Computed values

compound  space group  case  theory  remark  atomic volume [A^3/atom]  measured
InAlSbAs  Pm  superlattice period 1 + 1  PBE  -  29.7  -
Co$_{3}$Pd  Imm2  -  EAM (force field)  -  12.2  -
Pd2Ni2SeSTe2  P3m1  1 + 1 superlattice  SevenNet-0 (machine-learned potential)  doubtful: it relaxed to a cell whose proportions differ from the given one's by over 8%  18.4  -
AlAg  Pbcm  superlattice period 2 + 2  PBEsol  -  16.2  AlAg (R-3m): volume 17.18 Å³/atom (diffraction)
ZrWSn2S8  C2/m  -  LDA  -  21.7  -
LaGe$_{2}$  P6/mmm  -  PET-OMAD-S (machine-learned potential)  -  23.4  -
V$_{2}$CP MAX phase  -  -  PET-OMAD-S (machine-learned potential)  -  10.8  -
face-centered cubic Pd  -  -  PBEsol  -  14.5  volume 14.75 Å³/atom (diffraction)